orthorhombic HfCr2Ta3N6 (Pmm2, orthorhombic) / MACE-MPA-0 (machine-learned potential) (remark: without LO-TO splitting) / top optical phonon: 539 cm⁻¹
CuLi2Sb (Fm-3m) / MACE-MPA-0 (machine-learned potential) (remark: without LO-TO splitting) / top optical phonon: 316 cm⁻¹
monoclinic Pt2PdNiSi4 (Pm, monoclinic) / PET-OMat-S (machine-learned potential) (remark: without LO-TO splitting) / top optical phonon: 411 cm⁻¹
monoclinic Ga8Se7S (Pm, monoclinic) / PET-OMAD-S+D3(BJ) (machine-learned potential) (remark: without LO-TO splitting) / top optical phonon: 323 cm⁻¹
w-BN (P63mc), +3% biaxial strain in the (0001) plane, other dimensions held / r2SCAN (remark: without LO-TO splitting) / top optical phonon: 1106 cm⁻¹ [measured: unstrained BN (hexagonal, AA' stacking, P63/mmc): highest zone-centre phonon = 1366 cm⁻¹ (Raman spectroscopy)]
tetragonal Sc2AlN3 (I4/mmm, tetragonal) / PET-OMat-S (machine-learned potential) (remark: without LO-TO splitting) / top optical phonon: 708 cm⁻¹
orthorhombic ScSbO4 (Cmmm, orthorhombic), +3.6% shear strain between [001] and [010] / PBE (remark: without LO-TO splitting) / top optical phonon: 731 cm⁻¹
NiPt3Al6 (P3m1) / PET-OMat-S (machine-learned potential) (remark: without LO-TO splitting) / top optical phonon: 378 cm⁻¹
hexagonal MoRu (P-6m2, hexagonal) / PBE (remark: without LO-TO splitting) / top optical phonon: 153 cm⁻¹
trigonal Pb2MgSe2Te (P-3m1, trigonal), +2.4% uniaxial strain along [0001], other dimensions held / PET-MAD-S 1.6 (machine-learned potential) (remark: without LO-TO splitting) / top optical phonon: 215 cm⁻¹
tetragonal In6AlP7 (I-4m2, tetragonal) / MACE-MPA-0 (machine-learned potential) (remark: without LO-TO splitting) / top optical phonon: 384 cm⁻¹
rhombohedral Al5PSb4 (R3m, rhombohedral) / PET-OMAD-S (machine-learned potential) (remark: without LO-TO splitting) / top optical phonon: 412 cm⁻¹
tetragonal BST50 (P4/mmm, tetragonal) / PBEsol (remark: without LO-TO splitting) / top optical phonon: 717 cm⁻¹
tetragonal Sr2HfZrO6 (P4/mmm, tetragonal), on the lattice of Ba2HfZrO6 / PBEsol (remark: without LO-TO splitting) / top optical phonon: 747 cm⁻¹
orthorhombic Fe5Pt2Ni4Ag (Pmm2, orthorhombic) / MACE-MPA-0 (machine-learned potential) (remark: without LO-TO splitting) / top optical phonon: 242 cm⁻¹
tetragonal NaLaHf2O6 (P4/mmm, tetragonal) / MACE-MPA-0 (machine-learned potential) (remark: without LO-TO splitting) / top optical phonon: 789 cm⁻¹
rhombohedral GaAlPSb (R3m, rhombohedral) / PBE (remark: without LO-TO splitting) / top optical phonon: 410 cm⁻¹
trigonal InGaAsSb (P3m1, trigonal), +3% shear strain between [0001] and [1-100] / LDA (remark: without LO-TO splitting) / top optical phonon: 246 cm⁻¹
alpha-Ti (P63/mmc) / PBE (remark: without LO-TO splitting) / top optical phonon: 180 cm⁻¹
trigonal ScLuO3 (P3m1, trigonal) / PBEsol (remark: without LO-TO splitting) / top optical phonon: 550 cm⁻¹
trigonal SiGe (P-3m1, trigonal) / GFN1-xTB (tight binding) (remark: without LO-TO splitting) / top optical phonon: 439 cm⁻¹ [measured: Si0.5Ge0.5 (diamond-type random alloy, Fd-3m): highest zone-centre phonon = 490 cm⁻¹ (film, 300 K, Raman scattering)]
hexagonal CuAl (P-6m2, hexagonal), -2.25% uniaxial strain along [0001], other dimensions held / PET-OMAD-S (machine-learned potential) (remark: without LO-TO splitting) / top optical phonon: 329 cm⁻¹
monoclinic Li6LaYP4 (P2/m, monoclinic) / SevenNet-0+D3(BJ) (machine-learned potential) (remark: without LO-TO splitting) / top optical phonon: 436 cm⁻¹
CuAu-I ordered InGaAs2, +1.5% biaxial strain in the (001) plane / revPBE (remark: without LO-TO splitting) / top optical phonon: 221 cm⁻¹